First-principles data

Calculations on a neutral Cu interstitial in Si11C (space group P-4m2) (48-atom cell) with vdW-DF3-opt2 yield a density of states N(E) averaged over approximately EF ± 0.4 eV of 0.116 states/eV per atom.

With r2SCAN, we obtain for Sn substituting for In in Sm3InN (space group Pm-3m) (1 in 8) a substitutional energy of -1.61 eV.

With TM, we obtain for ordered Ga₁.₅Al₀.₅NP (space group P1) a theoretical bandgap of 0.00 eV.

Calculations on a (100)-oriented InMg₂SrGe surface (space group I4mm) (6.8 Å slab) with HSE06 yield an electron work function of 3.44 eV.

Calculations on a (010)-oriented V₅TaC₆ surface (space group C2/m) (8.9 Å slab) with HSEsol yield an electron work function of 4.55 eV.

Calculations on AgAsO₃ (space group C2/m) with PBEsol (remark: doubtful: the gap is so narrow that the bands may be inverted) yield a directional harmonic mean hole mass ⟨1/mh*⟩⁻¹ of 0.625 m₀.

Calculations on LaYSbBi (space group R3m) with SevenNet-l3i5 (machine-learned potential) yield a GH of 23.43 GPa, a Young's modulus E in the Hill approximation of 61.12 GPa, an elastic stiffness coefficient c11 of 83.26 GPa, an elastic stiffness coefficient c12 of 29.83 GPa, an elastic stiffness coefficient c13 of 43.44 GPa and an elastic stiffness coefficient c33 of 68.08 GPa.

Calculations on the (111) surface of vacancy-ordered double perovskite Cs2HfBr6 (space group Fm-3m) (6.2 Å film) with r²SCAN+rVV10+SOC yield a VBM depth below vacuum of 6.48 eV.

With SG4, we obtain for the (100) surface of SrCaCr2O8 (space group I-4m2) (7.4 Å film) a VBM depth below vacuum of 7.14 eV.

With HSE06, we obtain for a neutral vanadium antisite on the Ti site in TaTiVO₆ (space group P4₂nm) (36-site supercell, all Δμ = 0 relative to the elemental phases) (remark: doubtful: it includes the strain energy of another functional's geometry) a ΔEf of 2.15 eV.

Calculations on a neutral Au antisite on the Sc site (AuSc) in AuPtSc (space group I4mm) (cell size N_atoms = 27) with HSE06 yield a density of states N(E) averaged over approximately EF ± 0.4 eV of 0.374 states/eV per atom.

With rVV10, we obtain for NiPdSb₄ (space group P2₁/c) a heat of formation of -0.19 eV per atom.

With r2SCAN, we obtain for a neutral C interstitial (Cᵢ) in NiPt₄Ca₂Ge₃ (space group P4̄m2) (30-site supercell, all Δμ = 0 relative to the elemental phases) a ΔEf of 2.22 eV.

Calculations on a (001)-oriented Pt₄Sr₃Ge₂ surface (space group C2/m) (8.5 Å slab) with r2SCAN yield a density of states N(E) averaged over approximately EF ± 0.2 eV of 0.494 states/eV per atom.

Calculations on SnAuCu (space group I4/mmm) with r2SCAN yield a heat of formation of -0.06 eV per atom.

Calculations on the (010) surface of MoPt2SiGe2 (space group Pmc21) (9.3 Å film) with r²SCAN+rVV10+SOC yield a density of states N(E) averaged over approximately EF ± 0.2 eV of 0.475 states/eV per atom.

Calculations on a neutral O interstitial (Oᵢ) in Y₂SbTe (space group R3̄m) (28-site supercell, all Δμ = 0 relative to the elemental phases) with SevenNet-0 (machine-learned potential) yield a ΔEf of -4.28 eV.

Calculations on a W-for-Zr substitution (WZr) in ZrS (space group I4₁md) (on 1 of 18 sublattice sites) with PBEsol yield a theoretical E_gap (HOMO-LUMO) of 0.000 eV.

With BEEF-vdW, we obtain for the (010) surface of Pt5NiGeSi2 (space group Amm2) (5.8 Å film) a theoretical bandgap of 0.00 eV.

Calculations on Zn substituting for Cr in K2LiCrF6 (space group Fm-3m) (1 in 4) with r2SCAN yield a net spin magnetic moment per cell of 8 Bohr magnetons and a maximum local spin moment of 2.559 Bohr magnetons.

Calculations on ZrPdGe (space group Pnma) with optB88-vdW (remark: doubtful: it includes the strain energy of another functional's geometry) yield a heat of formation of -0.88 eV per atom.

Calculations on a Mn-for-Co substitution (MnCo) in Al₅Co₂Hf (space group I4/mmm) (on 1 of 8 sublattice sites) with r2SCAN yield a substitutional energy of 0.58 eV.

Calculations on Zr substituting for Ti (8-fold site) in Ti5Si3O (space group P63/mcm) (5% Zr) with r²SCAN+D3(BJ)-ATM yield a density of states N(E) averaged over approximately EF ± 0.4 eV of 0.503 states/eV per atom.

Calculations on the (111) surface of Cu3Si (space group Pm-3m) (10.4 Å film) with OFR2 (remark: doubtful: it includes the strain energy of another functional's geometry) yield a surface energy per unit area of 1.23 J m⁻².

Calculations on a (101̄0)-oriented AlCoTi surface (space group P6̄2m) (8.0 Å slab) with r2SCAN yield a mean nearest-neighbor separation of 2.383 Å, a vertical distance between the film's topmost and bottommost nuclei of 6.572 Å and a closest atom–atom distance of 2.301 Å.

With HSE06, we obtain for Zn₃RhCa₃ (space group P1̄) a density of states N(E) averaged over approximately EF ± 0.4 eV of 0.495 states/eV per atom.

Calculations on a (101̄0)-oriented InRh₂Ba surface (space group R3̄m) (8.0 Å slab) with PET-OMAD-S (machine-learned potential) yield a surface energy per unit area of 1.19 J m⁻².

With r2SCAN, we obtain for Ni₇Zr₂ (space group C2/m) a unit-cell parameter a of 4.647 Å, a cell length b of 8.155 Å, a cell parameter along the c axis of 6.246 Å, a D_calc of 8.663 g/cm3, a mean nearest-neighbor separation of 2.442 Å and a ∠(a, c) of the conventional cell of 106.1 °. As measured, it has a = 4.698 Å (experimental cell quoted from ICSD 2778, on the paper's own axes).

With HSE06, we obtain for Sb substituting for Sn (next to 4 Si) in Si2GeSn (space group P1) (1 in 8) (remark: doubtful: it includes the strain energy of another functional's geometry) a substitutional energy of 0.35 eV.

Calculations on an Ag-for-Zn substitution (AgZn) in ordered Mg₀.₅Cd₀.₂₅Zn₀.₂₅O (space group P4̄m2) (on 1 of 8 sublattice sites) with DD-PBE0 yield a theoretical E_gap (HOMO-LUMO) of 2.340 eV, a net spin magnetic moment per cell of 1 Bohr magnetons and a maximum local spin moment of 0.423 Bohr magnetons.

Calculations on a neutral P antisite on the Pt site (PPt) in Pt₂BaP₂ (space group I4/mmm) (25-site supercell, all Δμ = 0 relative to the elemental phases) with LDA (remark: doubtful: it includes the strain energy of another functional's geometry) yield a ΔEf of 0.21 eV.

With r2SCAN, we obtain for ZnPt₂Ni₂Sc (space group Imm2) a unit-cell parameter a of 4.747 Å, a cell length b of 5.320 Å, a cell parameter along the c axis of 6.947 Å, a D_calc of 11.70 g/cm3, a mean nearest-neighbor separation of 2.545 Å and a mean nearest-neighbour (NN) distance of zinc for a coordination number of 16 of 2.963 Å.